[DFT-PBEsol] BaLa2Nb2O9 [I4/mmm]: volume = 13.9 Å³ per atom
[PET-OMAD-S (machine-learned potential)] PbCd2Se3 [C2/c]: volume = 24.2 Å³ per atom
[hybrid DFT (HSE06)] NbFe4Co [F-43m] (remark: doubtful): volume = 13.6 Å³ per atom
[DFT-PBEsol] Ba6ZrO8 [Fm-3m]: volume = 20.3 Å³ per atom
[PET-OMat-S (machine-learned potential)] GeSi6C7 [Imm2]: volume = 10.7 Å³ per atom
[DFT (r2SCAN)] Ca2FeMoO6 [Fm-3m]: volume = 11.8 Å³ per atom [measured: Ca2FeMoO6 (P21/c): volume 11.52 Å³/atom (diffraction)]
[DFT-PBEsol] K2CdSiTe4 [Fmm2], +1.5% biaxial strain in the (010) plane: volume = 32.3 Å³ per atom
[r²SCAN+rVV10] Ru2PtNiAl4 [P4mm]: volume = 13.1 Å³ per atom
[vdW-DF3-opt2] Ni2AgIn4 [R-3m]: volume = 19.9 Å³ per atom
[EAM (force field)] Ni3Pt [P63/mmc]: volume = 11.4 Å³ per atom
[r²SCAN+rVV10] Sc4CoPd2Zn [R-3m]: volume = 17.1 Å³ per atom
[hybrid DFT (HSE06)] Ga6AlN2As5 [Cm]: volume = 18.9 Å³ per atom
[DFT-PBEsol] ordered Sc4As0.5P0.5Bi3 [Immm], +0.5% equibiaxial strain in (100): volume = 24.4 Å³ per atom
[rVV10] C32H30O8S2 [P-1], at 0.5 GPa: volume = 9.2 Å³ per atom [measured: C32H30O8S2 (P-1) at ambient pressure: volume 9.78 Å³/atom (100 K, diffraction)]
[DFT-PBEsol] Ti2Pd4Ni2B [I4/mmm]: volume = 13.1 Å³ per atom
[DFT-PBEsol] CsCoC4O4 [I-4], -0.5% equibiaxial strain in (001): volume = 18.7 Å³ per atom
[DFT-PBEsol] GeHfO3 [Pm-3m], at 3 GPa: volume = 13.2 Å³ per atom
[rVV10] C6H12AgN2O8 [P-1], +1.2% biaxial strain in the (001) plane: volume = 9.3 Å³ per atom
[rev-vdW-DF2] Ge2HfSe2Te2 [C2/m]: volume = 28.2 Å³ per atom
[DFT (r2SCAN)] MgAlAsSe [R3m]: volume = 24.5 Å³ per atom
[CHGNet 0.3.0 (machine-learned potential)] ordered Ta0.5Nb0.5Mo4 [P4/m], -1% equibiaxial strain in (100): volume = 16.2 Å³ per atom
[DFT (r2SCAN)] NaCaSbCl6 [P312]: volume = 27.9 Å³ per atom
[BEEF-vdW] ReCl4 (rhenium tetrachloride) [Cmmm]: volume = 26.2 Å³ per atom
[DFT (r2SCAN)] TaW4V4 [I4/mmm]: volume = 14.9 Å³ per atom